Simulation summary

Ba3Ti2SnO9 (#65)
functional: RPBE
volume: 14 Å³ per atom

B1 CeTe, ε_biax = -1.5% in the (001) plane
functional: CHGNet 0.3.0 (machine-learned potential)
volume: 31 Å³ per atom
expt.: unstrained CeTe (Fm-3m): volume 31.95 Å³/atom (diffraction)

MoVS4 (#187)
functional: PBE+D3(BJ)
volume: 17 Å³ per atom

In4SbAs3 (P-43m)
functional: PBE+D3
volume: 31 Å³ per atom

Ti4AlN3 (P63/mmc), +1% biaxial strain in the (0001) plane
functional: WC
volume: 11 Å³ per atom
expt.: unstrained Ti4AlN3 (P63/mmc): volume 11.33 Å³/atom (diffraction)

Ba6GeN2Te (#187), ε_biax = +0.5% in the (0001) plane
functional: PBE
volume: 34 Å³ per atom

BaPd2As2 (#12)
functional: PET-OMat-S (machine-learned potential)
volume: 22 Å³ per atom

CdSnO2 (#99)
functional: PBE+D3(BJ)
volume: 17 Å³ per atom